Computed values

1. Pb$_{5}$H$_{10}$N$_{2}$Te$_{2}$ [C2/c], at 6 GPa: r2SCAN+rVV10 density 7.857 g/cm³, mean distance to the nearest neighbour 1.522 Å, mean distance from the Pb site to its 2 nearest neighbours 2.200 Å
2. CaIn$_{2}$ [P6$_{3}$/mmc], +1.5% biaxial strain parallel to (11$\bar{2}$0): r²SCAN lattice constant a 4.949 Å, lattice constant c 7.929 Å, density 5.390 g/cm³, mean distance to the nearest neighbour 3.042 Å, shortest distance from Ca to its first shell of neighbours 3.249 Å, longest distance from Ca to its first shell of neighbours 3.965 Å; vs observed: unstrained CaIn2 (CaIn2 type, P63/mmc): a = 4.9, c = 7.75 Å
3. FeRhCu [P4/nmm], on the lattice of FeRhPd: r²SCAN density of states within about 0.2 eV of the Fermi level 1.016 states/eV per atom, spin polarisation near the Fermi level -20.06 %, largest spin moment on one atom 3.102 μB
4. YGaN$_{2}$ [P$\bar{3}$m1]: MACE-MPA-0 (machine-learned potential) volume 12.3 Å³/atom
5. Gd$_{3}$Cd$_{7}$ [Cmmm]: GGA-PBEsol computed band gap 0.00 eV
6. NbSn2Se4Te2 [P3m1]: rev-vdW-DF2 density of states within about 0.2 eV of the Fermi level 0.445 states/eV per atom
7. Ir$_{5}$Co [Amm2], moments aligned ↑↑↓↓: BLYP (remark: doubtful) energy relative to the parallel start 8.371 meV per Co atom
8. MgSnSe$_{2}$ [P$\bar{6}$m2]: HSE03 computed band gap 0.00 eV
9. Zr$_{2}$IrNiGe$_{4}$ [Pm], ε_[001] = -1.5%, uniaxial: r²SCAN volume 17.3 Å³/atom
10. Mg$_{3}$Y$_{3}$PtCoAl [P$\bar{6}$]: WC (remark: doubtful) density of states within about 0.2 eV of the Fermi level 0.932 states/eV per atom
11. Tl$_{2}$Ag$_{2}$SeS [Ima2]: r²SCAN (remark: doubtful) mean electron mass 0.19 m_e
12. GdSc$_{2}$ZnN [P4/mmm], at 10 GPa: GGA-PBEsol lattice constant a 4.262 Å, lattice constant c 4.597 Å, density 6.492 g/cm³, mean distance to the nearest neighbour 2.341 Å, shortest distance from Sc to its first shell of neighbours 2.131 Å, longest distance from Sc to its first shell of neighbours 2.131 Å
13. C10H6Cl2N2S2 [P-1], at 1 GPa: DD-RSH-CAM computed band gap 4.56 eV
14. PbI2, sheet, +1% biaxial strain in its plane: GGA-PBEsol mean electron mass 0.26 m_e
15. WMoO6, sheet: GW (G₀W₀@PBE) computed smallest direct gap 4.560 eV
16. beta-zirconium [Im$\bar{3}$m]: PET-MAD-S 1.6 (machine-learned potential) volume 23.2 Å³/atom; vs observed: volume = 23.72 Å³/atom (diffraction)